Computed values

| formula | space group | case | theory | remark | result | observed |
|---|---|---|---|---|---|---|
| HfZrTi2Si4 | Pmm2 | - | MACE-MPA-0 (machine-learned potential) | - | formation enthalpy -0.53 eV/atom | - |
| Pt2Ga3 | P-3m1 | - | SevenNet-0 (machine-learned potential) | - | average volume per atom 17.0 Å^3/atom | volume 15.95 Å³/atom (diffraction) |
| MgCdNF | P3m1 | +3% isotropic strain within the (0001) plane | LDA | - | computed VBM–CBM gap 0.00 eV | - |
| ScIn2GaO6 | R3 | - | PBE | - | average volume per atom 12.1 Å^3/atom | - |
| Fe3Co | R-3m | uniaxial strain ∥ [11-20]: +1%, transverse dimensions constant | PBE | - | average nearest-neighbor distance ⟨dNN⟩ 2.467 angstrom; shortest Co–X distance (X in the first shell) 2.490 angstrom; d_max from Co to its first coordination shell 2.508 angstrom | - |
| CdI2-type tin diselenide | - | -1% isotropic strain within the (0001) plane | r²SCAN | - | computed minimum direct band gap 1.505 eV | unstrained SnSe2 (CdI2 type, P-3m1): smallest direct gap 1.97 eV (single crystal, 77 K, allowed direct transitions, optical absorption edge) |
| InGaSb2 | R-3m | - | PET-MAD-S 1.6 (machine-learned potential) | - | wavenumber of the lowest-lying optical phonon at the Brillouin zone centre (negative if imaginary) 60.44 cm^-1 | - |
| BeHgS2 | R3m | - | revPBE+D3(BJ) | - | average volume per atom 18.8 Å^3/atom | - |
| monoclinic barium bismuthate | C2/m | - | AM05 | - | formation enthalpy -1.85 eV/atom | - |
| β′-molybdenum(VI) oxide | - | +1% isotropic strain within the (001) plane | PBEsol | - | total energy per atom referenced to zero strain 0.659 meV per atom; average of the two in-plane principal stresses (tension taken as positive) 0.784 GPa | - |
| LaLuNb2O8 | I-4 | - | mBJ | - | electron band mass 4.01 m_0 | - |
| InAlO3 | R32 | - | r²SCAN | without LO-TO splitting | highest optical phonon frequency at Γ 693 cm^-1 | - |
| hexagonal diamond silicon | P63/mmc | +0.5% isotropic strain within the (10-10) plane | HSE06@PBE | - | computed VBM–CBM gap 0.94 eV | unstrained Si (4-layer polytype, P63/mmc): band gap 1.2 eV (optical transmission) |
| W2Mo2Se5Te3 | P3m1 | -1% [11-20] uniaxial strain | rev-vdW-DF2 | doubtful: the gap is so narrow that the bands may be inverted | direction-averaged hole mass mh (harmonic mean) 1.571 m_0 | - |
| Hg2PF | R3m | - | PBE+D3(BJ) | - | computed VBM–CBM gap 0.00 eV | - |
| Sr2MgWO6 | Fm-3m | - | PBEsol | - | computed minimum direct band gap 2.950 eV | Sr2MgWO6 (I4/m): optical gap 3.6 eV (onset of absorption, approximate) |
| MgTiO3 | P4mm | at 10 GPa | SCAN | - | direction-averaged hole mass mh (harmonic mean) 1.458 m_0 | - |
| SZO | Amm2 | - | r²SCAN | doubtful: it includes the strain energy of another functional's geometry | formation enthalpy -3.55 eV/atom | SrZrO3 (Pnma): formation enthalpy -1778.2 kJ/mol (298 K) |
| 4H-silicon carbide | P63mc | starting from P63mc structure 1 | PET-OMat-S (machine-learned potential) | - | structural energy difference relative to the P3m1 form -537.8 meV per atom | - |
| ScInO3 | R3c | - | PBE | - | computed VBM–CBM gap 2.58 eV | - |
| Ag6GaBi | Pmm2 | - | SevenNet-0 (machine-learned potential) | - | average volume per atom 19.9 Å^3/atom | - |
| WAl4 | Cm | - | PBEsol | - | density of states N(E) averaged over approximately EF ± 0.4 eV 0.282 states/eV per atom | - |
| BiPd | P63/mmc | +1.6% [1-100] uniaxial strain | PBEsol | - | density of states N(E) averaged over approximately EF ± 0.2 eV 0.491 states/eV per atom; Fermi-surface average of vF 8.401 10⁵ m/s; total energy per atom referenced to zero strain 0.921 meV per atom; σ_uniaxial (tensile > 0) 0.789 GPa | - |
| CoRu | P63/mmc | - | MACE-MPA-0 (machine-learned potential) | - | formation enthalpy 0.18 eV/atom | - |